EuHfSbO6 (P312) was studied in DFT (r2SCAN), where its mass density equals 7.42 g/cm^3 and its E_coh per atom equals 5.87 eV atom⁻¹.

Heusler ScCu2Ga (Fm-3m) was studied in DFT (r2SCAN), where its bulk modulus B equals 119 GPa.

MgIr2Zn (Fm-3m) was studied in DFT (r2SCAN), where its E_form equals -0.22 eV atom⁻¹.

Measurements on YCuAs2 (P4/nmm) find a volume of 18.67 Å³/atom (293 K, diffraction). YCuAs2 (P4/nmm) (no spin) was studied in DFT (r2SCAN), where its volume equals 18.7 Å^3/atom.

In experiments on CuFeS2 (I-42d), the formation enthalpy is -194 kJ/mol, or -0.502 eV per atom (at 298.15 K, from equilibrium measurements). Within r2SCAN+rVV10, CuFeS2 (I-42d) is found to have an E_form of -0.53 eV atom⁻¹.

YSc2Si2 (Pmc21) was studied in DFT (r2SCAN), where its mass density equals 3.74 g/cm^3, its energy relative to competing phases equals 53 meV/atom, its E_coh per atom equals 5.09 eV atom⁻¹ and its Fermi-level density of states equals 0.62 per eV per atom.

Within r2SCAN+D4, Li2AuCl3 (R-3m) is found to have a net magnetic moment μ of 0.00 μB/atom.

RbBiFe2O5 (P4/mmm) was studied in r2SCAN with spin-orbit coupling, self-consistent, where its MCA constant K from self-consistent r2SCAN calculations equals -1.47 MJ/m³ and its MCA energy per magnetic atom calculated self-consistently with r²SCAN equals -0.549 meV.

Within r2SCAN+rVV10, a neutral K vacancy in RbK5S3 (Imm2) is found to have a change in total supercell magnetisation on introducing a vacancy of 0.95 Bohr magnetons.

Within r2SCAN+U, NiCoPt2O6 (R3) is found to have an E_form of -0.91 eV atom⁻¹.

Sm3Pd2Sn3 (Cmcm) was studied in DFT-PBE (remark: 4f moments left out), where its net magnetic moment μ equals 0.00 μB/atom.

silver(I) iodate (P212121) was studied in DD-r2SCANH with spin-orbit coupling, where its difference between the lowest direct and fundamental band gaps (E_dir − E_g) in DD-r2SCANH equals 0.03 eV.